First-principles data

* Li2AgF3 [P-3m1], under 4.5 GPa pressure: EV93 strong-absorption onset (α = 10 μm⁻¹) 4.232 eV, R(589 nm) 7.325 %, n(589 nm) 1.742, optical extinction coefficient at a wavelength of 589 nm 0.000, n(193 nm) 1.587, optical extinction coefficient at a wavelength of 193 nm 0.714
* CrCu4 [I4/m]: SevenNet-l3i5 (machine-learned potential) lowest Γ-point phonon frequency excluding acoustic modes (imaginary reported as negative) 131.0 cm^-1
* NaSbTe2 [R3m]: DFT (r2SCAN) calculated band gap 0.72 eV [measured: NaSbTe2 (alloy, Fm-3m): band gap = 0.47 eV]
* CaSn2Bi2 [R-3m]: DFT-PBEsol DOS near EF (about ±0.2 eV) 0.096 states/eV per atom, G_VRH 22.80 GPa, Hill-averaged Young's modulus 57.38 GPa, second-order elastic constant C11 77.08 GPa, second-order elastic constant C12 24.26 GPa, second-order elastic constant C13 28.45 GPa
* RuPd3Co2 [P3m1]: DFT (r2SCAN) calculated density 10.98 g/cm3, mean nearest-neighbor separation 2.586 angstrom, a-axis lattice constant 2.686 angstrom, c-axis lattice parameter 13.03 angstrom, mean bond length between the Pd site and its 12 nearest neighbours 2.726 angstrom
* H2CdF4 [C2/m], in the unit cell of H2HgF4: rev-vdW-DF2 mean nearest-neighbor separation 1.287 angstrom, mean bond length between the Cd site and its 2 nearest neighbours 2.128 angstrom
* C4H8N2O2Se [P-1], +1% biaxial strain in the (010) plane, other dimensions held: PBEsol+D3(BJ) calculated minimum direct energy gap 2.504 eV
* Pb3WO6 [Fm-3m], under 3 GPa pressure: DFT (LDA) average volume per atom 14.8 Å3/atom
* Cd2Hg2STe3 [P3m1]: MACE-MPA-0+D3(BJ) (machine-learned potential) formation energy from the elements -0.24 eV per atom
* Rb2TaNbO6 [Imm2], in the unit cell of K2TaNbO6: DFT-PBEsol (remark: doubtful) directionally averaged hole effective mass (harmonic mean) 1.393 m_0
* Li2ZnBr2I2 [P1], -1% uniaxial strain along [010]: DFT (r2SCAN) directionally averaged hole effective mass (harmonic mean) 1.194 m_0, energy difference ΔE with respect to the unstrained lattice 0.102 meV atom⁻¹, uniaxial stress (+ tensile, − compressive) -0.106 GPa
* HgMnSeTe [P3m1], in the unit cell of HgZnSeTe: SOGGA DOS near EF (about ±0.2 eV) 0.282 states/eV per atom, DOS spin polarization near EF -64.54 %, maximum local spin moment 4.290 Bohr magnetons
* InAlB2Sb4 [I-42m]: DFT (r2SCAN) second-order elastic constant C44 50.00 GPa, Voigt-Reuss-Hill Poisson ratio ν_VRH 0.245, empirical-model Hv 6.200 GPa, isotropic aggregate VP 4.723 km/s, polycrystalline shear wave velocity 2.744 km/s, ΘD (elastic) 311.0 K
* Ta4Mo2C3 [P3m1]: DFT (LDA) DOS near EF (about ±0.2 eV) 0.363 states/eV per atom
* C12H6Se6 [C2/c]: PBEsol+D3(BJ) conduction-band effective mass 2.38 m_0
* Ba3SrPd2O6 [C2]: mBEEF conduction-band effective mass 0.53 m_0
* copper germanide [Pm-3m]: DFT (r2SCAN) calculated band gap 0.00 eV
* Heusler MnCo2Si [Fm-3m], biaxially strained by +2% in the (111) plane: DFT (LDA) (remark: doubtful: the average over energy may be far from the value at the Fermi level itself, and can even change the other way) DOS near EF (about ±0.2 eV) 0.349 states/eV per atom, average band velocity magnitude at EF 4.592 10⁵ m/s, DOS spin polarization near EF 70.36 %
* LaYO3 [Imma]: PET-OMat-S (machine-learned potential) average volume per atom 15.7 Å3/atom
* MgB2S4 [I4/m]: DFT (r2SCAN) a-axis lattice constant 6.851 angstrom, c-axis lattice parameter 5.191 angstrom, calculated density 2.374 g/cm3, mean nearest-neighbor separation 2.019 angstrom
* SnPt4S7Se3 [P3m1], under 3 GPa pressure: HSE06+D3(BJ) DOS near EF (about ±0.4 eV) 0.050 states/eV per atom
* HfCdMg2 [P4/mmm]: PET-MAD-S 1.6 (machine-learned potential) bulk elastic modulus 67 GPa
* EuCuSBr [P4/nmm]: DFT-PBEsol formation energy from the elements -1.22 eV per atom
* K3Ag2AuAs2 [C2/m], biaxially strained by -2.4% in the (001) plane: GLLB-SC calculated minimum direct energy gap 2.026 eV